{"compound": "Sr2SiO4", "space_group": "Fddd", "method": "r²SCAN+D4", "remark": "without LO-TO splitting", "highest phonon wavenumber at q = 0 (without LO–TO splitting) [cm-1]": 907}
{"compound": "Ca2Pb3O8", "space_group": "C2/m, monoclinic", "system": "pressure: 10 GPa", "method": "PBEsol", "remark": "without LO-TO splitting", "highest phonon wavenumber at q = 0 (without LO–TO splitting) [cm-1]": 590}
{"compound": "ZrPtCuSn", "space_group": "F-43m", "method": "HSE06", "remark": "without LO-TO splitting", "highest phonon wavenumber at q = 0 (without LO–TO splitting) [cm-1]": 169}
{"compound": "A15 W", "system": "-0.5% uniaxial strain parallel to [110]", "method": "EAM (force field)", "remark": "without LO-TO splitting", "highest phonon wavenumber at q = 0 (without LO–TO splitting) [cm-1]": 193}
{"compound": "TlHBr", "space_group": "Immm, orthorhombic", "method": "PBEsol", "remark": "without LO-TO splitting", "highest phonon wavenumber at q = 0 (without LO–TO splitting) [cm-1]": 4173}
{"compound": "CuInS2", "space_group": "R3m", "method": "PBEsol", "remark": "without LO-TO splitting", "highest phonon wavenumber at q = 0 (without LO–TO splitting) [cm-1]": 332, "experimental value": "CuInS2 (I-42d): highest zone-centre phonon 328 cm⁻¹ (infrared spectroscopy)"}
{"compound": "D019 Fe3Ga", "space_group": "P63/mmc", "system": "+1.6% uniaxial strain along [0001]", "method": "HSE06", "remark": "doubtful; without LO-TO splitting", "highest phonon wavenumber at q = 0 (without LO–TO splitting) [cm-1]": 285}
{"compound": "AgBO2", "space_group": "C2/m, monoclinic", "method": "HSE06", "remark": "without LO-TO splitting", "highest phonon wavenumber at q = 0 (without LO–TO splitting) [cm-1]": 1255}
{"compound": "WZ InP", "system": "+0.75% uniaxial strain parallel to [1-100]", "method": "r2SCAN", "remark": "without LO-TO splitting", "highest phonon wavenumber at q = 0 (without LO–TO splitting) [cm-1]": 331, "experimental value": "InP (F-43m): highest zone-centre phonon 304 cm⁻¹ (at room temperature, by Raman scattering, on a single crystal)"}
{"compound": "Sc4As3Te", "space_group": "Cmmm, orthorhombic", "method": "HSE06", "remark": "without LO-TO splitting", "highest phonon wavenumber at q = 0 (without LO–TO splitting) [cm-1]": 285}
{"compound": "Mg2CdZnSe4", "space_group": "P-4m2", "system": "-2% biaxial strain in the (110) plane", "method": "r2SCAN", "remark": "without LO-TO splitting", "highest phonon wavenumber at q = 0 (without LO–TO splitting) [cm-1]": 334}
{"compound": "AlNbO4", "space_group": "I4_1md, tetragonal", "system": "sheared by +0.75% between the [001] and [100] axes", "method": "HSE12s", "remark": "without LO-TO splitting", "highest phonon wavenumber at q = 0 (without LO–TO splitting) [cm-1]": 904}
{"compound": "ScAgCuCd", "space_group": "F-43m, cubic", "system": "cell parameters taken from ScAgCuIn", "method": "PBEsol", "remark": "without LO-TO splitting", "highest phonon wavenumber at q = 0 (without LO–TO splitting) [cm-1]": 214}
{"compound": "KIrS2", "space_group": "R3m, rhombohedral", "system": "-1.5% uniaxial strain parallel to [0001]", "method": "LDA", "remark": "without LO-TO splitting", "highest phonon wavenumber at q = 0 (without LO–TO splitting) [cm-1]": 363}
{"compound": "LiCuGa2Se4", "space_group": "I-42m, tetragonal", "method": "HSE06", "remark": "without LO-TO splitting", "highest phonon wavenumber at q = 0 (without LO–TO splitting) [cm-1]": 374}
{"compound": "Pb3SnSe4", "space_group": "R-3m, rhombohedral", "system": "(0001)-plane biaxial strain: -2%", "method": "CHGNet 0.3.0 (machine-learned potential)", "remark": "without LO-TO splitting", "highest phonon wavenumber at q = 0 (without LO–TO splitting) [cm-1]": 110}